DFT results

crystal & space group & system & theory & remark & result & experimental value \\
\hline
Li2SrNi2P2 & R-3m & - & r2SCAN & the magnetic order is undecided & net magnetization 0.06 Bohr magnetons per atom & - \\
Zr2In2Pb5C & R-3m & - & r2SCAN & - & volume 25.1 Å³ per atom & - \\
beta-Zn2P2O7 & C2/m & - & HSE06, on the structure from r²SCAN & - & high-frequency dielectric constant (HSE06) 2.94 & - \\
rhombohedral Th$_{2}$GeAs & R-3m & - & r2SCAN & - & bulk resistivity at room temperature 20.1 uOhm cm & - \\
rhombohedral NaSb(BO$_{3}$)$_{2}$ & R-3c & - & r2SCAN & - & volume 10.9 Å³ per atom & - \\
tetragonal Sc$_{2}$Bi & I4/mmm & - & PBE & - & density 6.65 g/cm³; signed distance to the hull of all other phases (positive above) 39 meV atom⁻¹; E$_{coh}$ per atom 4.11 eV per atom; density of states at the Fermi level 1.41 per eV per atom & - \\
tetragonal RbCaSb & P4/nmm & - & r²SCAN+rVV10 & - & Ca EFG V$_{zz}$ 1.52 10²¹ V/m²; calcium quadrupole asymmetry parameter 0.00; highest nuclear quadrupole resonance frequency of calcium-43 0.32 MHz; ⁴³Ca quadrupolar coupling constant 1.50 MHz & - \\
cubic K$_{2}$AgPBr$_{6}$ & Fm-3m & - & r²SCAN+rVV10 & - & density 3.89 g/cm³; signed distance to the hull of all other phases (positive above) 61 meV atom⁻¹; E$_{coh}$ per atom 2.72 eV per atom & - \\
ZnGeTe2 & P3m1 & - & HSE06 & - & calculated E$_{gap}$ 1.53 eV & - \\
orthorhombic MnSbO$_{4}$ & Cmmm & - & r²SCAN+rVV10 & - & volume 11.2 Å³ per atom & - \\
orthorhombic BaLa$_{2}$Ti$_{3}$O$_{10}$ & Cmcm & - & HSE06 & - & calculated E$_{gap}$ 3.61 eV & BaLa2Ti3O10 (C222): band gap 3.33 eV (powder, diffuse reflectance) \\
tetragonal MgAg$_{8}$Sb & P4/m & - & r²SCAN, from the optical spectrum & - & intraband plasma energy ħω_p 5.83 eV & - \\
tetragonal LuBi$_{2}$O$_{4}$Br & P4/mmm & - & r2SCAN & - & high-frequency dielectric constant 5.45 & - \\
OsBe2Si & F-43m & - & HSE06 & - & calculated E$_{gap}$ 0.00 eV & - \\
trigonal Li$_{2}$NiF$_{6}$ & P-31m & - & r²SCAN+U & - & net magnetization 0.00 Bohr magnetons per atom & - \\
tetragonal CaSnS$_{2}$ & I4$_{1}$/amd & - & derived from perturbation theory for the dielectric response (r²SCAN) & - & maximum principal refractive index n$_{max}$ 3.99; mean Born dynamical charge on Sn 4.97 e & - \\
Al2Ti8N9 & P3m1 & no spin & r2SCAN & - & density 4.85 g/cm³; E$_{coh}$ per atom 6.39 eV per atom; density of states at the Fermi level 0.301 per eV per atom & - \\
tetragonal sodium gallate & I-42d & - & r2SCAN & - & conduction-band density of states effective mass 0.367 m0; smallest principal value of the conduction-band effective mass tensor 0.349 m0; maximum directional electron effective mass 0.386 m0; interband spacing to the next-higher band at the electron band edge 4.50 eV; m*$_{DOS}$,h 1.871 m0; minimum eigenvalue of the hole effective-mass tensor 1.156 m0 & - \\
Ca3IrCl3 & Pm-3m & - & r²SCAN+rVV10 & - & density 3.95 g/cm³; signed distance to the hull of all other phases (positive above) 122 meV atom⁻¹; E$_{coh}$ per atom 4.41 eV per atom & - \\
CuAl2Ge2As5 & C2 & - & r²SCAN, of the electrons alone, at long wavelengths & - & refractive index anisotropy (Δn) 0.063; refr. index 3.700 & - \\
cubic Li$_{2}$IrAl & F-43m & - & r2SCAN & - & phonon-limited resistivity at room temperature along the most conductive direction (r2SCAN) 6.40 uOhm cm; resistivity anisotropy ρ$_{max}$/ρ$_{min}$ (r2SCAN) 1; phonon-limited resistivity at 77 K from the Ziman formula (r2SCAN) 0.92 uOhm cm; temperature coefficient of the phonon-limited resistivity at room temperature in r2SCAN 0.39 % per K; Drude relaxation time at room temperature (r2SCAN) 17.3 fs; plasma energy ħω_p (r2SCAN) 6.64 eV & - \\
tetragonal LaPt$_{2}$Sn$_{2}$ & P4/nmm & - & r2SCAN & - & formation energy per atom -0.98 eV per atom & - \\
tetragonal Zr$_{3}$Ir & I-42m & - & r²SCAN+rVV10 & - & volume 20.6 Å³ per atom & volume 20.59 Å³/atom (diffraction) \\
cubic Rb$_{2}$LiGaF$_{6}$ & Fm-3m & - & r2SCAN & - & density 4.43 g/cm³; signed distance to the hull of all other phases (positive above) 10 meV atom⁻¹; E$_{coh}$ per atom 4.21 eV per atom & - \\
monoclinic sodium bromite & P2$_{1}$/c & - & r2SCAN & without LO-TO splitting & top zone-centre optical mode 702 1/cm & - \\
orthorhombic RbCu$_{2}$VS$_{4}$ & Ama2 & - & r2SCAN & - & density 3.54 g/cm³; signed distance to the hull of all other phases (positive above) -19 meV atom⁻¹; E$_{coh}$ per atom 4.11 eV per atom & - \\
Hf3Mo3BeAs2 & P-62m & - & r2SCAN & - & electron group velocity at the Fermi surface 1.92 10⁵ m/s & - \\
TlAuHfTe3 & P21/m & - & r2SCAN & - & volume 30.1 Å³ per atom & - \\
tetragonal RbAsN$_{2}$ & I-42d & - & r2SCAN & - & volume 15.5 Å³ per atom & - \\
orthorhombic MoReGa$_{5}$Ge & Cmmm & - & r2SCAN & - & calculated E$_{gap}$ 0.00 eV & - \\
UMoB2 & Pnma & - & r2SCAN & - & net magnetization 0.00 Bohr magnetons per atom & - \\
CdZnSi2O6 & C2/c & - & r2SCAN & - & conduction-band density of states effective mass 0.41 m0; smallest principal value of the conduction-band effective mass tensor 0.36 m0; maximum directional electron effective mass 0.46 m0; interband spacing to the next-higher band at the electron band edge 2.66 eV; m*$_{DOS}$,h 4.74 m0; minimum eigenvalue of the hole effective-mass tensor 1.72 m0 & - \\